DFT results

## ordered Mg0.5Zn0.5Zr2 (P4/mmm)
LDA results
volume: 20.1 Å³/atom

## Ti2BC (Amm2)
MS-PBEl results
volume: 9.9 Å³/atom

## Co3IrGeSi3 (R3)
HSE06 results
volume: 11.5 Å³/atom

## Mg2Mn2Ti (I4/mmm)
r2SCAN results
remark: doubtful
volume: 17.9 Å³/atom

## 3R-MoS2 (R3m)
CHGNet 0.3.0+D3(BJ) (machine-learned potential) results
volume: 17.4 Å³/atom
expt.: volume = 17.68 Å³/atom (diffraction)

## K2MgTiTe4 (I-42m)
PBEsol results
volume: 32.3 Å³/atom

## NaZr2BiTe2 (R-3m)
PBEsol results
volume: 27.2 Å³/atom

## ordered Ga0.2Al0.8P0.2Sb0.8 (R3m), +2% (0001) biaxial strain
MACE-MPA-0 (machine-learned potential) results
volume: 28.6 Å³/atom

## B2 CoGa
optPBE-vdW results
volume: 12.0 Å³/atom
expt.: volume = 11.92 Å³/atom (diffraction)

## ordered Ca3Si0.5Ge0.5O (Imm2)
r2SCAN0 results
volume: 20.7 Å³/atom

## SbAuNiSn (P3m1)
MACE-MPA-0 (machine-learned potential) results
volume: 20.7 Å³/atom

## Au3Al2RhS6 (C2/m)
PBEsol results
volume: 18.7 Å³/atom

## Cu2Ga2Al (P-3m1)
PET-OMat-S (machine-learned potential) results
volume: 15.3 Å³/atom

## hR24-WB3 (R-3m)
SG4 results
volume: 9.1 Å³/atom

## AlB3N4 (Cm), +1.6% uniaxial strain along [100]
rev-vdW-DF2 results
volume: 8.7 Å³/atom

## Au3Zn2Al (Cmmm), external pressure of 2.5 GPa
r2SCAN+SOC results
volume: 15.4 Å³/atom

## Sc2FePd (P4/mmm)
optB88-vdW results
volume: 16.3 Å³/atom

## YScAuAg (F-43m)
PBEsol results
volume: 20.9 Å³/atom

## Rb2SnCl2I4 (C2/m)
r2SCAN results
volume: 39.5 Å³/atom

## CsRb2ScP2O8 (P-3m1)
SevenNet-l3i5 (machine-learned potential) results
volume: 16.1 Å³/atom

## Ir2PdGa3 (P4/mmm)
MACE-MPA-0 (machine-learned potential) results
volume: 14.4 Å³/atom

## Na2RuO2Cl4 (I4/mmm)
LDA results
volume: 17.8 Å³/atom

## HfNiSi (P4/nmm)
r2SCAN+rVV10 results
volume: 14.5 Å³/atom

## ordered Ga0.5Sc0.5YN2 (Cm)
r2SCAN results
volume: 12.8 Å³/atom

## Cs2FeCdC6N6 (Fm-3m)
mBEEF results
volume: 19.6 Å³/atom

## HfSn3Zr4P2 (Fmmm)
mBEEF results
volume: 24.0 Å³/atom

## SrCaNBr (P-3m1)
SG4 results
volume: 21.9 Å³/atom

## InGa2BSb3P (Cm), +1% (010) biaxial strain
r2SCAN+D3(BJ)-ATM results
volume: 25.3 Å³/atom

## ordered Sn0.25Ge0.375Si0.375 (Cmm2)
LDA results
volume: 23.4 Å³/atom

## rutile-type ZrO2 (P42/mnm)
HSEsol results
volume: 12.5 Å³/atom
expt.: ZrO2 (P21/c): volume = 11.88 Å³/atom (diffraction)

## ordered In0.5Ga0.5Te (R3m)
r2SCAN+D3(BJ) results
volume: 33.1 Å³/atom

## ordered TiCuSiAs0.5P0.5 (P4mm)
PET-OMat-S (machine-learned potential) results
volume: 14.2 Å³/atom